trigonal NbMoCN in P3m1; PBE; density of states within about 0.2 eV of the Fermi level: 0.191 states/eV per atom; mean Fermi velocity: 3.560 10⁵ m/s
wurtzite GaN in P63mc, -2% uniaxial strain along [0001]; r2SCANh; calculated smallest direct gap: 3.139 eV [lab value: unstrained GaN (wurtzite, P63mc): band gap 3.5 eV]
trigonal BaAlGeH in P3m1; MS2; calculated smallest direct gap: 1.323 eV
fcc metallic silver, -1% biaxial strain in the (001) plane; SCC-DFTB (tight binding); volume: 19.3 Å³/atom [lab value: unstrained Ag (Fm-3m): volume 16.87 Å³/atom (diffraction)]